{"compound": "Hf2Ir", "space_group": "I4/mcm, #140", "method": "GGA-PBEsol", "average volume per atom [A^3/atom]": 19.3}
{"compound": "wurtzite AlN", "space_group": "P6_3mc, #186", "system": "+2% [11-20] uniaxial strain", "method": "GGA-PBE", "average volume per atom [A^3/atom]": 10.7, "experiment": "unstrained AlN (P63mc): volume = 10.43 Å³/atom (diffraction)"}
{"compound": "Mo2RhCu", "space_group": "P4mm, #99", "method": "r²SCAN", "average volume per atom [A^3/atom]": 14.3}
{"compound": "Ag2S", "space_group": "Pn-3m, #224", "method": "r²SCAN", "average volume per atom [A^3/atom]": 26.0, "experiment": "Ag2S (P21/c): volume = 18.90 Å³/atom (diffraction)"}
{"compound": "hexagonal delafossite CuYO2", "method": "PBE+D2", "average volume per atom [A^3/atom]": 15.1}
{"compound": "PdCd", "space_group": "P4/mmm, #123", "method": "r²SCAN", "average volume per atom [A^3/atom]": 17.0, "experiment": "volume = 16.64 Å³/atom (diffraction)"}
{"compound": "Cd2SSe", "space_group": "P-6m2, #187", "method": "GGA-PBEsol", "average volume per atom [A^3/atom]": 21.4}
{"compound": "L12 AuCu3", "method": "GGA-PBEsol", "average volume per atom [A^3/atom]": 12.8, "experiment": "volume = 13.08 Å³/atom (diffraction)"}
{"compound": "hcp Tl", "method": "r²SCAN", "average volume per atom [A^3/atom]": 30.2, "experiment": "volume = 28.04 Å³/atom (5 K, diffraction)"}
{"compound": "fluorite-type LaH2", "space_group": "Fm-3m", "method": "GGA-PBE", "average volume per atom [A^3/atom]": 15.1, "experiment": "volume = 15.17 Å³/atom (diffraction)"}
{"compound": "LaHg2", "space_group": "P6/mmm, #191", "method": "LDA", "average volume per atom [A^3/atom]": 24.3, "experiment": "volume = 25.83 Å³/atom (diffraction)"}
{"compound": "RbYS2", "space_group": "R-3m, #166", "system": "-1% biaxial strain parallel to (0001)", "method": "PET-OMat-S (machine-learned potential)", "average volume per atom [A^3/atom]": 27.3, "experiment": "unstrained RbYS2 (R-3m): volume = 26.95 Å³/atom (302 K, diffraction)"}
{"compound": "C", "space_group": "R-3m, #166", "system": "-1.5% biaxial strain parallel to (0001)", "method": "optB88-vdW", "average volume per atom [A^3/atom]": 8.8, "experiment": "unstrained C (Fd-3m): volume = 5.67 Å³/atom (323 K, diffraction)"}
{"compound": "HgCdSeTe", "space_group": "Pmm2", "method": "GGA-PBE", "average volume per atom [A^3/atom]": 33.2}
{"compound": "Heusler LiPd2Ge", "space_group": "Fm-3m, #225", "method": "GGA-PBEsol", "average volume per atom [A^3/atom]": 13.4}
{"compound": "alpha-AgGaO2", "space_group": "R-3m, #166", "method": "GGA-PBEsol", "average volume per atom [A^3/atom]": 11.9, "experiment": "AgGaO2 (Pna21): volume = 13.59 Å³/atom (293 K, diffraction)"}